Lattice constant a: calculated and measured

### NbCrN (P4/nmm)
| source | value | notes |
|---|---|---|
| DFT (PBEsol) | 2.995 Å | calculated |
| r2SCAN meta-GGA | 3.007 Å | calculated |
| DFT (PBE) | 3.022 Å | calculated |
| expt. | 3.037 Å | Z-phase |

### NaCl-type KH
| source | value | notes |
|---|---|---|
| r2SCAN meta-GGA | 5.654 Å | calculated |
| DFT (PBE) | 5.695 Å | calculated |
| revPBE+D3 | 5.614 Å | calculated |
| PBE+D3 | 5.585 Å | calculated |
| PBE0 | 5.673 Å | calculated |
| MS2 | 5.652 Å | calculated |
| HSE06 hybrid DFT | 5.672 Å | calculated |
| AM05 | 5.684 Å | calculated |
| expt. | 5.708 Å | fcc |
| expt. | 5.71 Å | rock salt |
| expt. | 5.7 Å | B1 |
| expt. | 5.704 Å | NaCl type |

### antifluorite K2PtCl6 (Fm-3m)
| source | value | notes |
|---|---|---|
| r2SCAN meta-GGA | 9.776 Å | calculated |
| DFT (PBEsol) | 9.712 Å | calculated |
| DFT (PBE) | 10 Å | calculated |
| expt. | 9.691 Å | K2PtCl6 type, X-ray diffraction |
| expt. | 9.755 Å | 298 K, X-ray powder diffraction |
| expt. | 9.73 Å | K2PtCl6 type |

### α-Li3Sb
| source | value | notes |
|---|---|---|
| DFT (PBE) | 4.679 Å | calculated |
| r2SCAN meta-GGA | 4.677 Å | calculated |
| DFT (PBEsol) | 4.643 Å | calculated |
| HSE06 hybrid DFT | 4.656 Å | calculated |
| expt. | 4.701 Å | α, D0_18 |

### Hf3Si2 (P4/mbm)
| source | value | notes |
|---|---|---|
| HSE06 hybrid DFT | 6.981 Å | calculated |
| rVV10 | 7.056 Å | calculated |
| r²SCAN+D4 | 6.991 Å | calculated |
| DFT-LDA | 6.924 Å | calculated |
| PBE0 | 7.006 Å | calculated |
| DFT (PBEsol) | 6.976 Å | calculated |
| r2SCAN meta-GGA | 6.999 Å | calculated |
| PBE+D3 | 6.976 Å | calculated |
| expt. | 7 Å | U3Si2 type |
| expt. | 6.982 Å | powder, Debye-Scherrer X-ray diffraction |
| expt. | 6.988 Å | X-ray diffraction |

### β-MoB2 (R-3m)
| source | value | notes |
|---|---|---|
| DFT (PBE) | 3.015 Å | calculated |
| DFT (PBEsol) | 3.003 Å | calculated |
| r2SCAN meta-GGA | 3.014 Å | calculated |
| expt. | 3.015 Å | - |
| expt. | 3.012 Å | powder XRD |

### Ta3CoAl2C (Fd-3m)
| source | value | notes |
|---|---|---|
| DFT (PBE) | 11.61 Å | calculated |
| expt. | 11.56 Å | eta (filled Ti2Ni type) |

### BaBi2O6 (P-31m)
| source | value | notes |
|---|---|---|
| r2SCAN meta-GGA | 5.606 Å | calculated |
| HSE06 hybrid DFT | 5.576 Å | calculated |
| expt. | 5.576 Å | powder XRD |
| expt. | 5.575 Å | synchrotron powder XRD |